Calculated properties

C6H4CdN4S2 [P21/m] by r2SCAN+rVV10 -> ΔH$_{f}$ 0.03 eV/atom
Sc$_{6}$Ir$_{5}$Pt [Cmmm] by r2SCAN -> ΔH$_{f}$ -1.14 eV/atom
LaCuGa$_{11}$ [C2/m] by r2SCAN -> ΔH$_{f}$ -0.12 eV/atom
BaPr2PtO5 [P4/mbm] by r2SCAN -> ΔH$_{f}$ -2.83 eV/atom
C$_{14}$H$_{10}$Br$_{2}$HgN$_{4}$S$_{2}$ [C2/c] by r2SCAN+rVV10 -> ΔH$_{f}$ 0.05 eV/atom
Cu$_{3}$AsSe$_{4}$ [Pmn2$_{1}$] by r2SCAN -> ΔH$_{f}$ -0.19 eV/atom [observed: Cu3AsSe4 (I-42m): formation enthalpy = -150 kJ/mol, or -0.19 eV per atom (at 298 K, by electromotive force measurements)]
Ba$_{2}$CuZn$_{3}$Ga$_{4}$ [P$\bar{4}$m2] by r2SCAN -> ΔH$_{f}$ -0.33 eV/atom
Na2LiGaF6 [P21/c] by r2SCAN -> ΔH$_{f}$ -3.06 eV/atom
Li$_{3}$VO$_{4}$·8H$_{2}$O [Pc] by r2SCAN+rVV10 -> ΔH$_{f}$ -1.44 eV/atom
VPd$_{2}$Au [P4/mmm] by r2SCAN -> ΔH$_{f}$ -0.23 eV/atom
TlAcMnSe$_{3}$ [P2$_{1}$/m] by r2SCAN+rVV10 -> ΔH$_{f}$ -1.35 eV/atom
YV2Pd9 [P4/mmm] by r2SCAN -> ΔH$_{f}$ -0.47 eV/atom
BaAg6Ga2 [P4/mmm] by r2SCAN -> ΔH$_{f}$ -0.16 eV/atom
FrCmS2 [R-3m] by r2SCAN+rVV10 -> ΔH$_{f}$ -2.01 eV/atom
Sc4Ag [I4/mmm] by r2SCAN -> ΔH$_{f}$ -0.07 eV/atom
YMgHg$_{2}$ [Fm$\bar{3}$m] by r2SCAN -> ΔH$_{f}$ -0.52 eV/atom
D019 yttrium trialuminide [P6$_{3}$/mmc] by r2SCAN -> ΔH$_{f}$ -0.47 eV/atom [observed: formation enthalpy = -186 kJ/mol, or -0.481 eV per atom (give or take 0.019, at 298 K, by high-temperature Calvet calorimetry)]
Na$_{2}$CaUSe$_{4}$ [P2/m] by r2SCAN+rVV10 -> ΔH$_{f}$ -1.72 eV/atom
Sc$_{6}$BiAs$_{2}$Te$_{3}$ [C2/m] by r2SCAN -> ΔH$_{f}$ -1.36 eV/atom
NaTlTcF₆ [No. 163] by r2SCAN -> ΔH$_{f}$ -2.54 eV/atom
Zr$_{5}$Rh [Cmmm] by r2SCAN -> ΔH$_{f}$ -0.25 eV/atom
VWMnCo9 [R3m] by r2SCAN -> ΔH$_{f}$ 0.08 eV/atom
V$_{3}$(PO$_{4}$)$_{4}$ [C2/c] by r2SCAN+U+rVV10 -> ΔH$_{f}$ -2.33 eV/atom
Y$_{3}$Cu$_{7}$Al$_{2}$ [R$\bar{3}$m] by r2SCAN -> ΔH$_{f}$ -0.28 eV/atom